DFT results

TaV2Sb (space group P4_2/mmc, No. 131) by DFT-r2SCAN => E_f -0.17 eV/atom
SrCo3O(PO4)3 (space group P2_1/m, No. 11) by r2SCAN+U => electron DOS effective mass 10 m₀, effective density of states in the conduction band at 300 K 8.1e+20 per cm³, energy difference from the first conduction band to the next with the same spin 0.30 eV, m_h* 33 m₀, m*_DOS,h 15 m₀, effective valence band density of states (300 K) 1.4e+21 per cm³
Cu2V2O7 (space group C2/c, No. 15) by DFT-r2SCAN => calculated bandgap 0.96 eV [observed: band gap 2.22 eV (powder, diffuse reflectance)]
ZrNbMn2 (space group I4/mmm, No. 139) by DFT-r2SCAN => d_NN(Nb–Mn) 2.88 Å, d_NN(Zr–Mn) 2.88 Å